Within HSE06, O4SiTi (F-43m) is found to have a calculated smallest direct gap of 5.970 eV. Within HSE06@PBE, MoS3SeW (Cm) (+3% (100) biaxial strain) is found to have a calculated smallest direct gap of 1.530 eV. Mo4SSeTe6 (P3m1) (-1.6% (0001) biaxial strain) was studied in r²SCAN+rVV10, where its calculated smallest direct gap equals 0.506 eV. K4HfCO6 (Imm2) was studied in PBEsol, where its calculated smallest direct gap equals 3.494 eV. hexagonal Cl3La was studied in PBE0, where its calculated smallest direct gap equals 6.486 eV. In the lab, it shows a band gap of 7.0 eV. Within HSE06@PBE, beta-O6P2Zn (uniaxial strain ∥ [100]: -1%) is found to have a calculated smallest direct gap of 6.889 eV. HfMg2O6Si (R3) (uniaxial strain ∥ [0001]: -1.2%) was studied in HSE06@PBE, where its calculated smallest direct gap equals 6.652 eV. Within GW (G₀W₀@PBE), LaLuO3 (P3m1) (+0.75% (0001) biaxial strain) (remark: doubtful: the result may have an error that comes from the set-up or the analysis) is found to have a calculated smallest direct gap of 5.466 eV. In experiments on LaLuO3 (Pnma), the optical gap is 5.6 eV (at an unstated temperature, on a single crystal). Within LAK, Sn3PO4F3 (R3) (+1.6% uniaxial strain along [1-100]) is found to have a calculated smallest direct gap of 4.274 eV. In experiments on unstrained Sn3PO4F3 (R3), the band gap is 4.31 eV (powder, 295 K, diffuse reflectance). epsilon-FeSi (P213) (uniaxial strain ∥ [001]: +1.6%) was studied in PBE (remark: doubtful: the gap is so narrow that the bands may be crossed or inverted), where its calculated smallest direct gap equals 0.155 eV. Experimentally, unstrained FeSi (cubic FeSi (B20), P213) has a smallest direct gap of 0.07 eV (single crystal, 7 K, spectroscopic ellipsometry). MoO6W (P21) (uniaxial strain ∥ [010]: -1.5%) was studied in PBE, where its calculated smallest direct gap equals 1.520 eV. Within PBE, Ba2NaO6Re (Fm-3m) is found to have a calculated smallest direct gap of 2.054 eV.